Computed values

1. ScSb3Se4Te2 [Cm], 2D sheet, number of layers: 2: r2SCAN+D3(BJ) (remark: doubtful) EA 5.61 eV
2. MgAg2SiS4 [I-42m], (100) surface, 5.5 Å film: r2SCAN+D3(BJ) valence band maximum below the vacuum level 5.94 eV
3. PdCu3, thin (100)-oriented layer, thickness ~7 Å, Cd replacing the outermost Cu atoms: PBEsol electronic density of states near the Fermi level (within about 0.2 eV) 0.399 states/eV per atom
4. CdIn2SeTe3 [P1], neutral Te on the Cd site (Te_Cd), 35-atom host supercell: r2SCAN average outward movement of the atoms coordinating the defect site 0.233 Å, maximum host-atom displacement 0.427 Å
5. davemaoite (CaSiO3) [Pm-3m], substitutional Pd impurity at the Ca site (Pd_Ca), 1 out of 8: PBEsol total spin moment per cell 1.998 μB, maximum spin magnetic moment on a single atom 1.242 μB
6. V11Ru [C2/m], Ta substituting for V (site 3 of 5), 1 in 22: HSE06 substitutional energy 0.32 eV
7. Sc3Sb2S [P-3m1]: r2SCAN E_f -1.42 eV/atom
8. Ta2VRu5 [Pbam], substitutional Ti impurity at the vanadium site (Ti_V), 1 out of 4: HSE06 substitutional energy -0.57 eV
9. Na2TiO3 [C2/c], (001) surface, t_film = 5.0 Å: PBEsol EA 1.21 eV
10. Y2PdAg [P4/mmm], (110) surface, 19.8 Å film: HSE06 (remark: doubtful: it includes the strain energy of another functional's geometry) E_surf 1.00 J m-2
11. Sr2AlO4 [I4/mmm]: PBEsol bulk modulus B 122 GPa
12. LuAlHF5 [I4mm]: HSE06 (remark: doubtful: the cell and its end members may not have kept one structure) mixing energy relative to LuAlF6 and LuAlH6 in the Fm-3m structure 3.754 meV per atom
13. B2 ScIr [Pm-3m]: r2SCAN cell volume per atom 16.6 Å³/atom; vs experimental value: volume = 16.48 Å³/atom (diffraction)
14. MgZn2O3 [C2221], (110) surface, t_film = 8.6 Å: HSE06 EA 4.12 eV
15. Pd8AgGa2 [C2/m], (110) surface, 7.6 Å film: r2SCAN+SOC workfunction 4.61 eV
16. NbPdSi [P-62m], (10-10) surface, 9.2 Å film: LDA (remark: doubtful: it includes the strain energy of another functional's geometry) E_surf 2.55 J m-2
17. Pd4P [I41/a], (110) surface, t_film = 5.4 Å: r2SCAN+rVV10 electronic density of states near the Fermi level (within about 0.2 eV) 0.412 states/eV per atom
18. SrTa4O11 [P6322], substitutional Na impurity at the Ta site (Na_Ta) (site 1 of 2), 1 out of 8: LDA total spin moment per cell 3.998 μB, maximum spin magnetic moment on a single atom 0.433 μB
19. Ti2Co2Pd [P4/mbm], (101) surface, 5.3 Å film: r2SCAN E_surf 2.25 J m-2
20. PtSnS [Pca21], (100) surface, 6.1 Å film: HSE06 calculated minimum direct energy gap 1.830 eV
21. ScMnAl [Imma], neutral Sc on the Al site (Sc_Al), pure-element reservoirs, 36-atom supercell: r2SCAN (remark: doubtful: the cells may be in different spin or electronic states, so their differences needn't come from the stated change) ΔE_f -3.06 eV
22. Ni7Sn [P-6m2]: HSE06 electronic density of states near the Fermi level (within about 0.4 eV) 0.322 states/eV per atom, electron spin polarization in an energy window around E_F -21.07 %, maximum spin magnetic moment on a single atom 0.978 μB
23. LaZnSbS [R-3m], P substituting for Sb, 1 in 8: r2SCAN+SOC substitutional energy -0.02 eV
24. ordered Ba0.5Sr0.5Te [R-3m], (10-10) surface, t_film = 8.3 Å: HSE06 E_surf 0.70 J m-2